Computed values

Calculations on tetragonal Ga2Fe6C (space group P4/mmm) ((100) plane strained biaxially by -1.2%) with PET-OMat-S (machine-learned potential) yield a mean atomic volume of 11 Å^3/atom. In experiments on Si (Fd-3m), the volume is 20.02 Å³/atom (300 K, diffraction). With PET-OMAD-S (machine-learned potential), we obtain for β-tin Si (space group I41/amd) a mean atomic volume of 15 Å^3/atom. Experimentally, BiCa3N (Pm-3m) has a volume of 23.36 Å³/atom (diffraction). Calculations on cubic antiperovskite BiCa3N with SevenNet-l3i5 (machine-learned potential) yield a mean atomic volume of 24 Å^3/atom. With PET-MAD-S 1.6 (machine-learned potential), we obtain for monoclinic VTaS5 (space group Pm) a mean atomic volume of 21 Å^3/atom. Calculations on In3Ga2Sb5 (space group R3m) (-2% biaxial strain in the (0001) plane) with GGA-PBEsol yield a mean atomic volume of 31 Å^3/atom. Calculations on hexagonal ordered Ge0.5Si0.5C (space group P-6m2) with PBE+D3(BJ) yield a mean atomic volume of 15 Å^3/atom. With revPBE, we obtain for rhombohedral AlBiO3 (space group R3m) ((0001) plane strained biaxially by +1.2%) a mean atomic volume of 12 Å^3/atom. Experiment gives Nb (Im-3m) a volume of 18.07 Å³/atom (diffraction). Calculations on hexagonal close-packed columbium with LAK yield a mean atomic volume of 20 Å^3/atom. With LDA, we obtain for tetragonal AlZn2V (space group P4/mmm) a mean atomic volume of 13 Å^3/atom. With PET-MAD-S 1.6 (machine-learned potential), we obtain for spinel trigermanium tetranitride a mean atomic volume of 10 Å^3/atom. Calculations on orthorhombic In12CuAg2Au (space group Pmm2) with GGA-PBEsol yield a mean atomic volume of 24 Å^3/atom. Experimentally, unstrained HInO2 (Pmn21) has a volume of 9.80 Å³/atom (diffraction). Calculations on orthorhombic HInO2 (space group Pmn21) (uniaxial strain ∥ [001]: -3%) with PET-OMat-S (machine-learned potential) yield a mean atomic volume of 10 Å^3/atom. With GGA-PBE, we obtain for monoclinic Hf2In2O7 (space group C2/m) a mean atomic volume of 16 Å^3/atom. When MgS (Fm-3m) is measured, the volume is 17.61 Å³/atom (diffraction). With GGA-PBEsol, we obtain for wurtzite magnesium monosulfide (space group P63mc) a mean atomic volume of 23 Å^3/atom. Calculations on tetragonal Sn3HfS8 (space group P-4m2) with GGA-PBE yield a mean atomic volume of 23 Å^3/atom. Calculations on trigonal HfCuN2 (space group P3m1) (uniaxial strain ∥ [0001]: -3%) with LDA yield a mean atomic volume of 11 Å^3/atom. With GFN1-xTB (tight binding), we obtain for rhombohedral ordered Sn0.125Ge0.875 (space group R3m) a mean atomic volume of 25 Å^3/atom. With r2SCAN+D3(BJ), we obtain for InGaSe2 (space group P-6m2) (+1.6% biaxial strain in the (0001) plane) a mean atomic volume of 28 Å^3/atom. As measured, PtSb (P63/mmc) has a volume of 20.10 Å³/atom (diffraction). Calculations on NiAs-type PtSb (space group P63/mmc) (starting from the P63/mmc structure) with r²SCAN yield a mean atomic volume of 21 Å^3/atom. With SevenNet-0 (machine-learned potential), we obtain for orthorhombic TaBiBa2O6 (space group Pmm2) a mean atomic volume of 18 Å^3/atom. Calculations on monoclinic ScLi2AsS4 (space group C2/m) with MACE-MPA-0 (machine-learned potential) yield a mean atomic volume of 18 Å^3/atom. With GFN1-xTB (tight binding), we obtain for trigonal ordered Ga0.75Al0.25P (space group P3m1) (uniaxial strain ∥ [0001]: -1%) a mean atomic volume of 22 Å^3/atom. Calculations on trigonal Ti3CN2 (space group P-3m1) with MS2 yield a mean atomic volume of 10 Å^3/atom. Calculations on rhombohedral V2Ti2WC5 (space group R3m) with GGA-PBE yield a mean atomic volume of 10 Å^3/atom. As measured, BiTe (P-3m1) has a volume of 33.94 Å³/atom (diffraction). With PBE+D3(BJ), we obtain for hexagonal bismuth monotelluride (space group P63/mmc) (initialized in the wurtzite phase) a mean atomic volume of 40 Å^3/atom. In the lab, unstrained CuCo2S4 (Fd-3m) shows a volume of 15.14 Å³/atom (diffraction). Calculations on CuCo2S4 (space group Fd-3m) (+1.6% biaxial strain in the (001) plane) with GGA-PBE yield a mean atomic volume of 15 Å^3/atom. With GGA-PBEsol, we obtain for YRu3Si2 (space group P6/mmm) (-1% biaxial strain in the (11-20) plane) a mean atomic volume of 16 Å^3/atom. Calculations on cubic tin monocarbide (space group Fm-3m) with GGA-PBEsol yield a mean atomic volume of 13 Å^3/atom. Calculations on hexagonal ordered Si0.5Ge0.5 (space group P-6m2) with GGA-PBEsol yield a mean atomic volume of 21 Å^3/atom. When unstrained CaFCl (P4/nmm) is measured, the volume is 17.23 Å³/atom (diffraction). With AM05, we obtain for rorisite (CaFCl) ((100) plane strained biaxially by +2.4%) a mean atomic volume of 18 Å^3/atom. Calculations on orthorhombic TiSnO2Se (space group Pmm2) (pressurized to 15 GPa) with GGA-PBEsol yield a mean atomic volume of 14 Å^3/atom. Experiment gives unstrained ZnTe (F-43m) a volume of 28.22 Å³/atom (diffraction). Calculations on hexagonal zinc telluride (space group P63mc) ((0001) plane strained biaxially by +1%) with GGA-PBEsol yield a mean atomic volume of 28 Å^3/atom.